formula & symmetry & system & method & remark & result & experiment \\
\hline
YAuSi & P6₃mc, #186 & (112̄0)-oriented surface, 10.6 Å thick & DFT-LDA & - & calculated band gap E_g 0.00 eV & - \\
Ti2Cu3Si & P63/mmc & (10-10) surface, 8.4 Å film & HSE & doubtful & vacuum work function 3.86 eV & - \\
GdBi₂O₄Cl & P4/mmm, #123 & - & r²SCAN & - & calculated widest gap in the density of states around E_F 1.448 eV; calculated HOMO-LUMO gap 1.448 eV & band gap = 2.34 eV (powder, diffuse reflectance) \\
Ba₃FeTa₂O₉ & P3̄m1, #164 & neutral vacant O site (Va_O) (next to 1 Fe and 1 Ta), 30 atoms per supercell, pure elements as reference & BEEF-vdW & doubtful: it includes the strain energy of another functional's geometry & defect formation enthalpy ΔH_f 5.82 eV & - \\
ZrTi₃N & Pm3̄m, #221 & neutral vacant Zr site (Va_Zr), 35 atoms per supercell, pure elements as reference & r²SCAN & - & defect formation enthalpy ΔH_f 2.39 eV & - \\
HgZnCd₂S₄ & Amm2, #38 & - & PBEsol+D3 & - & calculated band gap E_g 0.64 eV & - \\
TlGaO₂ & Ima2, #46 & (010)-oriented surface, 12.0 Å thick & DFT-LDA & - & E_vac − E_VBM 5.17 eV & - \\
Fr₂Li₂ZnHgSe₄ & C222, #21 & - & r²SCAN & - & directional harmonic mean hole mass ⟨1/m_h*⟩⁻¹ 0.510 m_e; enthalpy of mixing ΔH_mix from the I4̄m2 end members FrLiHgSe₂ and FrLiZnSe₂ -6.684 meV/atom & - \\
SrMg₂Pt & R3m, #160 & - & HSE & - & N(E) within ~0.4 eV of E_F 0.495 states/eV per atom & - \\
LiNbO3-type MgTiO₃ & R3c, #161 & In atom occupying a Ti lattice site (In_Ti), sublattice concentration 1/8 & HSE & - & calculated widest gap in the density of states around E_F 4.360 eV; calculated HOMO-LUMO gap 0.000 eV; net μ_spin per cell 1 μB; max. atomic spin moment m_s 0.175 μB & undoped MgTiO3 (geikielite, R-3): band gap = 3.7 eV \\
HfTe₄ & P4/mcc, #124 & (110)-oriented surface, 13.8 Å thick & r²SCAN & - & avg. NN distance r_NN 2.846 Å; slab thickness d between the centres of the outermost atoms 13.57 Å; closest atom–atom distance 2.720 Å & - \\
Co4Ni5 & I4/mmm & (100) surface, 3.7 Å film & r²SCAN & - & avg. NN distance r_NN 2.309 Å; slab thickness d between the centres of the outermost atoms 2.293 Å; closest atom–atom distance 2.192 Å & - \\